[PET-MAD-S 1.6 (machine-learned potential)] rhombohedral AlSc2YN4 (11-20) (R3m, rhombohedral), 4.7 Å film: specific surface energy = 2.5 J m⁻²
[revPBE+D3(BJ)] trigonal ZnMgTe2 (P3m1, trigonal), Cl substituting for Te (ClTe) (next to 3 Mg and 1 Zn), 1 in 18 (remark: doubtful: it includes the strain energy of another functional's geometry): energy of substitution = 0.1 eV
[GGA-PBE] hexagonal HfSi (10-10) (P63/mmc, hexagonal), 13.0 Å film: workfunction = 4.5 eV
[PBE+D3(BJ)] AlBNP (P3m1): a-axis lattice constant = 3.161 angstrom, length of lattice vector c = 6.476 angstrom
[r2SCAN+D4] orthorhombic Cu3AgO2 (1 1 0) (Cmce, orthorhombic), 8.7 Å film: E_vac − E_VBM = 5.5 eV
[SCAN] orthorhombic CsI3 (0 1 0) (Pnma, orthorhombic), 6.8 Å film: calculated smallest direct gap = 2.251 eV; vs experiment: bulk CsI3 (Pnma): band gap 1.79 eV (single crystal)
[GGA-PBE] orthorhombic Ti2ZrHfO8 (C222, orthorhombic): mixing energy relative to HfTiO4 and ZrTiO4 in the I-4m2 structure = 0.298 meV atom⁻¹
[PBE+D3(BJ)] Pt2SSe2Te (Pm), Sb substituting for Te, 1 in 4: energy of substitution = -0.1 eV
[MACE-MPA-0 (machine-learned potential)] NbWS4 (P-6m2), neutral W interstitial, 24-atom cell, from the pure elements (remark: doubtful: it includes the strain energy of another functional's geometry): formation energy = 1.2 eV
[PBE+D3(BJ)] monoclinic BiSbTe3 (P2/m, monoclinic), ultrathin sheet, 2 layers: E_vac − E_VBM = 4.8 eV
[GGA-PBE] SnCd2O4, (010)-oriented slab, about 10 Å thick, with Zn for the outermost Cd: calculated smallest direct gap = 0.920 eV
[Stillinger-Weber (force field)] orthorhombic Zn2Cd2SeS3 (Fmm2, orthorhombic): bulk elastic modulus = 69 GPa
[GGA-PBEsol] BeZnSTe (Cm), (010) surface, 5.8 Å film: specific surface energy = 0.4 J m⁻²
[PET-OMat-S+D3(BJ) (machine-learned potential)] monoclinic Li3PSe3S (Cm, monoclinic): enthalpy of formation = -0.8 eV atom⁻¹
[GGA-PBEsol] hexagonal AgCo (11-20) (P-6m2, hexagonal), 9.3 Å film: mean nearest-neighbour (NN) spacing = 2.448 angstrom, slab thickness between the outermost nuclei = 8.482 angstrom, closest atom–atom distance = 2.214 angstrom
[WC] MnP-type PtGe (0 1 0), 5.6 Å film: workfunction = 4.7 eV